DFT results

## CClN (I4mm)
r2SCAN+D3(BJ) results
remark: doubtful
unit-cell edge length a: 4.984 angstrom

## EuIr2SiGe (P4/nmm)
PBE+U results
unit-cell edge length a: 4.234 angstrom
lattice parameter c: 10.24 angstrom

## RbMgBiCl6 (P312), at a pressure of 1.5 GPa
HSE06 hybrid DFT results
unit-cell edge length a: 6.797 angstrom
lattice parameter c: 6.723 angstrom
density: 3.280 g/cm^3
mean NN distance: 2.595 angstrom
smallest first-neighbour distance of magnesium: 2.496 angstrom
maximum distance from Mg to its first-shell neighbors: 2.496 angstrom

## Pt7In (Fm-3m)
r2SCAN meta-GGA results
unit-cell edge length a: 7.961 angstrom
density: 19.49 g/cm^3
mean NN distance: 2.815 angstrom

## TiSb3P (Pm), +3% uniaxial strain along [010]
r2SCAN meta-GGA results
unit-cell edge length a: 6.041 angstrom
lattice constant b: 3.365 angstrom
lattice parameter c: 6.521 angstrom
density: 6.086 g/cm^3
mean NN distance: 2.656 angstrom
smallest first-neighbour distance of phosphorus: 2.463 angstrom

## Co2Sn3 (P-4c2), ε_biax = +2% in the (001) plane
GGA-PBEsol results
unit-cell edge length a: 6.150 angstrom
lattice parameter c: 9.457 angstrom
density: 8.803 g/cm^3
mean NN distance: 2.544 angstrom
smallest first-neighbour distance of cobalt: 2.537 angstrom
maximum distance from Co to its first-shell neighbors: 2.745 angstrom

## ordered TiSi0.5Ge0.5 (Pmmm)
r2SCAN meta-GGA results
unit-cell edge length a: 3.649 angstrom
lattice constant b: 3.766 angstrom
lattice parameter c: 4.448 angstrom
density: 5.336 g/cm^3
mean NN distance: 2.622 angstrom
smallest first-neighbour distance of silicon: 2.622 angstrom

## Sc6S2OSe6 (Imm2), ε_biax = -1.2% in the (001) plane
HSE06 hybrid DFT results
unit-cell edge length a: 11.98 angstrom
lattice constant b: 12.52 angstrom
lattice parameter c: 6.368 angstrom
density: 2.866 g/cm^3
mean NN distance: 2.350 angstrom
smallest first-neighbour distance of scandium: 1.859 angstrom

## ZrCoSi (Pnma), ε_biax = +3% in the (100) plane
r2SCAN meta-GGA results
unit-cell edge length a: 6.334 angstrom
lattice constant b: 3.961 angstrom
lattice parameter c: 7.286 angstrom
density: 6.476 g/cm^3
mean NN distance: 2.465 angstrom
smallest first-neighbour distance of cobalt: 2.307 angstrom

## VW3 (Immm)
r2SCAN meta-GGA results
unit-cell edge length a: 3.131 angstrom
lattice constant b: 4.425 angstrom
lattice parameter c: 8.820 angstrom
density: 16.38 g/cm^3
mean NN distance: 2.700 angstrom
smallest first-neighbour distance of vanadium: 2.696 angstrom

## MnFe4Co4Ni (P4mm), +1.5% uniaxial deformation along [110]
GGA-PBEsol results
unit-cell edge length a: 2.460 angstrom
lattice parameter c: 17.47 angstrom
density: 9.002 g/cm^3
mean NN distance: 2.436 angstrom
smallest first-neighbour distance of nickel: 2.453 angstrom
maximum distance from Ni to its first-shell neighbors: 2.509 angstrom

## C4H3BrN2 (P2_1/c), at a pressure of 3 GPa
r2SCAN+D3(BJ) results
unit-cell edge length a: 5.929 angstrom
lattice constant b: 11.88 angstrom
lattice parameter c: 6.477 angstrom
density: 2.535 g/cm^3
mean NN distance: 1.242 angstrom
smallest first-neighbour distance of hydrogen: 1.081 angstrom
measured: C4H3BrN2 (P21/c): a = 6.137 Å (single crystal, 193 K, single-crystal X-ray diffraction, on the paper's own axes)

## ordered Cd0.2Hg0.6Mg0.2Se (R3m), at a pressure of 1.5 GPa
r2SCAN meta-GGA results
unit-cell edge length a: 4.301 angstrom
lattice parameter c: 52.47 angstrom
density: 6.715 g/cm^3
mean NN distance: 2.619 angstrom
avg. NN distance at the Se site (4 neighbors): 2.631 angstrom

## Cs2InH5 (P4/mmm), +1% uniaxial strain along [110]
HSE06 hybrid DFT results
unit-cell edge length a: 6.585 angstrom
lattice parameter c: 4.127 angstrom
density: 3.579 g/cm^3
mean NN distance: 2.240 angstrom
smallest first-neighbour distance of indium: 1.920 angstrom
maximum distance from In to its first-shell neighbors: 2.063 angstrom

## Y5P4Sb (R-3m), -3% biaxial strain in the (10-10) plane
r2SCAN meta-GGA results
unit-cell edge length a: 4.096 angstrom
lattice parameter c: 49.20 angstrom
density: 4.941 g/cm^3
mean NN distance: 2.806 angstrom
smallest first-neighbour distance of yttrium: 2.769 angstrom
maximum distance from Y to its first-shell neighbors: 3.036 angstrom

## WMo2Se6 (P-6m2)
HSE06+D3 results
unit-cell edge length a: 3.264 angstrom
lattice parameter c: 20.26 angstrom
density: 7.550 g/cm^3
mean NN distance: 2.509 angstrom
smallest first-neighbour distance of tungsten: 2.514 angstrom
maximum distance from W to its first-shell neighbors: 2.514 angstrom

## Ti2Rh4Ni2B (I4/mmm), +2% uniaxial deformation along [110]
r2SCAN meta-GGA results
unit-cell edge length a: 5.584 angstrom
lattice parameter c: 7.327 angstrom
density: 9.242 g/cm^3
mean NN distance: 2.135 angstrom
smallest first-neighbour distance of titanium: 2.674 angstrom
maximum distance from Ti to its first-shell neighbors: 2.793 angstrom

## La5P4S (Immm)
GGA-PBEsol results
unit-cell edge length a: 4.209 angstrom
lattice constant b: 5.942 angstrom
lattice parameter c: 21.02 angstrom
density: 5.373 g/cm^3
mean NN distance: 2.950 angstrom

## Zr8MnNi (C2/m), -1.5% uniaxial strain along [010]
r2SCAN meta-GGA results
unit-cell edge length a: 11.40 angstrom
lattice constant b: 3.218 angstrom
lattice parameter c: 11.07 angstrom
density: 6.898 g/cm^3
mean NN distance: 2.750 angstrom
smallest first-neighbour distance of manganese: 2.672 angstrom

## Mg7CuO8 (P4/mmm)
r2SCAN meta-GGA results
unit-cell edge length a: 4.211 angstrom
lattice parameter c: 8.382 angstrom
density: 4.040 g/cm^3
mean NN distance: 2.089 angstrom

## Rh4Co5Ni (P-6m2), +3% uniaxial deformation along [11-20]
GGA-PBEsol results
unit-cell edge length a: 2.588 angstrom
lattice parameter c: 20.32 angstrom
density: 10.58 g/cm^3
mean NN distance: 2.475 angstrom
smallest first-neighbour distance of nickel: 2.435 angstrom
maximum distance from Ni to its first-shell neighbors: 2.665 angstrom

## MnPt4CoNi3 (Imm2), ε_biax = +2% in the (001) plane
GGA-PBEsol results
unit-cell edge length a: 3.736 angstrom
lattice constant b: 8.132 angstrom
lattice parameter c: 7.818 angstrom
density: 14.96 g/cm^3
mean NN distance: 2.557 angstrom
smallest first-neighbour distance of nickel: 2.446 angstrom

## Sc2GeO4 (Fd-3m), at a pressure of 8 GPa
HSE06 hybrid DFT results
unit-cell edge length a: 8.883 angstrom
density: 4.293 g/cm^3
mean NN distance: 2.107 angstrom
smallest first-neighbour distance of scandium: 2.101 angstrom
maximum distance from Sc to its first-shell neighbors: 2.101 angstrom
change in cell volume: -4.918 %

## As4Te3 (R-3m)
r2SCAN meta-GGA results
unit-cell edge length a: 3.995 angstrom
lattice parameter c: 40.38 angstrom
density: 6.092 g/cm^3
mean NN distance: 2.779 angstrom
smallest first-neighbour distance of tellurium: 2.813 angstrom
maximum distance from Te to its first-shell neighbors: 2.979 angstrom